Simulation summary

Q: What does GGA-PBEsol give for Mn2FeCoNi12 (space group Pmmm, #47)?
A: The calculated bandgap is 0.00 eV.

In experiments on unstrained CaF2 (Fm-3m), the band gap is 12.1 eV.
Q: What does GW (G₀W₀@PBE) give for CaF2 (space group Pmc2_1, #26) (applied [100]–[010] shear of +1.12%)?
A: The calculated bandgap is 10.01 eV.

Q: What does GGA-PBEsol give for sinoite (Si2N2O) (-4.5% (001) biaxial strain)?
A: The distance from oxygen to the furthest atom in its first coordination sphere is 1.622 Å and the εzz (z normal to the (001) plane) is 0.606 %.

Q: What does optB88-vdW give for NiO (space group P4/nmm) (on the lattice of GeO)?
A: The DOS within ~0.4 eV of EF is 1.202 states/eV per atom.

Experimentally, unstrained Ru (P63/mmc) has a volume of 13.55 Å³/atom (diffraction).
Q: What does GGA-PBE give for hcp Ru (space group P63/mmc) (+1.5% biaxial strain in the (10-10) plane)?
A: The mean atomic volume is 14.0 Å³/atom.

Q: What does PET-OMat-S+D3(BJ) (machine-learned potential) give for Sn3N4 (space group I-43d) (remark: without LO-TO splitting)?
A: The maximum zone-center phonon frequency (no LO-TO splitting) is 691 cm-1.

Task: estimate the SevenNet-l3i5 (machine-learned potential) result for Y2GeSiO7 (space group Cm, #8) (-0.5% (010) biaxial strain).
Answer: mean atomic volume 13.9 Å³/atom

Q: What does GGA-PBE give for Sn5Si7 (space group P3m1, #156) (-0.8% (10-10) biaxial strain)?
A: The ΔE vs. the undeformed cell is 0.625 meV per atom and the average of the two in-plane principal stresses (tension taken as positive) is -0.783 GPa.

Q: What does GGA-PBEsol give for InGaAlN3 (space group Imm2) (+3.6% biaxial strain in the (001) plane)?
A: The distance from nitrogen to the furthest atom in its first coordination sphere is 2.149 Å and the εzz (z normal to the (001) plane) is -4.584 %.

Q: What does GGA-PBEsol give for Sc5GaN6 (space group P4/mmm, #123) (-1% (001) biaxial strain)?
A: The mean atomic volume is 10.8 Å³/atom.

Q: What does HSE06@PBE give for ordered Hf0.5Zr0.5O2 (space group Pban, #50)?
A: The calculated bandgap is 6.25 eV.

Task: estimate the r²SCAN result for NbRu2Pt (space group Fm-3m, #225) (remark: without LO-TO splitting).
Answer: maximum zone-center phonon frequency (no LO-TO splitting) 147 cm-1

Task: estimate the GGA-PBE result for an isolated sheet of GeBi2Te4.
Answer: mean distance to the closest neighbouring atom 3.053 Å, distance between the outermost atomic planes 11.07 Å, lattice constant a 4.374 Å and average distance from the Ge site to its 6 nearest neighbors 3.029 Å

Q: What does GW (G₀W₀@PBE) give for H2ZrTeO6 (space group R-3, #148)?
A: The calculated bandgap is 4.56 eV.

Q: What does GGA-PBE give for AgIn (space group Cmmm)?
A: The mean atomic volume is 21.9 Å³/atom.

Q: What does GGA-PBEsol give for Fe2CoNi (space group Cm, #8) (pressure: 10 GPa)?
A: The calculated bandgap is 0.00 eV.

Q: What does GGA-PBE give for TiSnS2Se2 (space group Cm, #8) (-1.2% axial strain in the [100] direction)?
A: The ΔE vs. the undeformed cell is 0.573 meV per atom and the applied uniaxial stress (σ > 0 for tension) is -0.565 GPa.

Task: estimate the LDA result for ordered Mg0.5Zn0.5O (space group P3m1, #156).
Answer: CBM effective mass 0.25 m0

Task: estimate the GGA-PBE result for ScYN2 (space group P4/mmm, #123).
Answer: density ρ 5.075 g/cm3, mean distance to the closest neighbouring atom 2.361 Å, lattice constant a 3.349 Å, lattice parameter c 4.722 Å and average distance from the Y site to its 6 nearest neighbors 2.366 Å

Q: What does GGA-PBEsol give for Pd2ZnBi (space group Fm-3m) (on the lattice of Pd2AgBi) (remark: doubtful)?
A: The vt (polycrystal) is 0.682 km s⁻¹ and the θD from elastic constants is 89.10 K.

Q: What does PET-MAD-S 1.6 (machine-learned potential) give for Pd6GeSi2 (space group P-6)?
A: The C44 is 71.82 GPa, the Poisson's ratio (Voigt–Reuss–Hill average) is 0.383, the isotropic aggregate VP is 4.730 km s⁻¹, the vt (polycrystal) is 2.058 km s⁻¹ and the θD from elastic constants is 284.2 K.

Q: What does SevenNet-l3i5 (machine-learned potential) give for YFe2 (space group P6_3/mmc, #194) (remark: without LO-TO splitting)?
A: The maximum zone-center phonon frequency (no LO-TO splitting) is 225 cm-1.

Q: What does GGA-PBE give for Ga3Al3NAs5 (space group Pmm2, #25) (+0.8% (001) biaxial strain)?
A: The distance from gallium to the furthest atom in its first coordination sphere is 2.467 Å and the εzz (z normal to the (001) plane) is -0.752 %.

Experiment gives MnAs (P63/mmc) a formation enthalpy of -14 kcal/mol (298 K).
Task: estimate the PET-OMat-S (machine-learned potential) result for MnP-type MnAs (space group Pnma, #62) (remark: not the ground state).
Answer: formation energy -0.29 eV/atom